First-principles data

## ZrMo₂N₃ (space group Immm, #71)
GGA-PBEsol results
volume: 10 Å³/atom

## Ni₄GeSi₃ (space group Pm, #6), -1.2% equibiaxial strain in (001)
PET-OMat-S (machine-learned potential) results
volume: 12 Å³/atom

## Rb2Ca2Cl5Br (space group Cmmm)
PET-MAD-S 1.6+D3(BJ) (machine-learned potential) results
volume: 31 Å³/atom

## In3Ga5N8 (space group Pm)
MACE-MPA-0 (machine-learned potential) results
volume: 13 Å³/atom

## ZrSiO₄ (space group F4̄3m, #216)
r²SCAN results
volume: 23 Å³/atom
measured: ZrSiO4 (I41/amd): volume 10.95 Å³/atom (diffraction)

## TiWO₅ (space group Amm2, #38), +2.4% equibiaxial strain in (010)
r²SCAN results
volume: 13 Å³/atom

## LaHO₂ (space group P2₁/m, #11), -1.5% equibiaxial strain in (001)
PET-MAD-S 1.6 (machine-learned potential) results
volume: 13 Å³/atom

## MgZn₄O₅ (space group R3m, #160), -1.5% equibiaxial strain in (0001)
rigid-ion Morse (force field) results
volume: 12 Å³/atom

## Ni₂GaAl (space group P4/mmm, #123)
GGA-PBE results
volume: 12 Å³/atom

## Ti2ZrTaSi4 (space group Pm)
PET-OMat-S (machine-learned potential) results
volume: 16 Å³/atom

## M'-type YTaO₄, -1.6% equibiaxial strain in (001)
GGA-PBE results
volume: 12 Å³/atom
measured: unstrained YTaO4 (P2/c): volume 12.22 Å³/atom (diffraction)

## In₂AlN₃ (space group Cmc2₁, #36)
PET-OMAD-S+D3(BJ) (machine-learned potential) results
volume: 13 Å³/atom